C3H4KN7O (P21): calculated and measured properties

### Volume
| source | value | notes |
|---|---|---|
| r2SCAN+rVV10 | 10.56 Å³/atom | calculated |
| expt. | 11.08 Å³/atom | 153 K, diffraction |